We ran GW (G0W0 from r2SCAN) on a lithium dopant on a silicon site (LiSi) in SiO2 (silicon dioxide) (P6322, no. 182) (1 in 12) and found that its calculated width of the largest electronic gap close to EF is 3.861 eV. Experiment gives SiO2 (P3221) an optical gap of 8.5 eV (the onset of absorption, not the exciton's peak, at 80 K, by optical absorption, on a single crystal).

We ran HSE on a copper dopant on a magnesium site (CuMg) in PtMgO3 (R3c, no. 161) (1 in 8) (remark: doubtful) and found that its calculated width of the largest electronic gap close to EF is 2.341 eV.

We ran GGA-PBEsol on CdAs2 (cadmium diarsenide) (Pna21, no. 33) and found that its calculated width of the largest electronic gap close to EF is 0.882 eV and its calculated HOMO-LUMO energy gap ΔEHL is 0.882 eV. Experimentally, CdAs2 (tetragonal, I4122) has a band gap of 1.0 eV.

When a neutral selenium monovacancy (VSe) in Cu2Ba2SSe2 (C2/m, no. 12) (28-atom cell) is calculated with GGA-PBEsol, the calculated width of the largest electronic gap close to EF is 0.632 eV and the calculated HOMO-LUMO energy gap ΔEHL is 0.632 eV.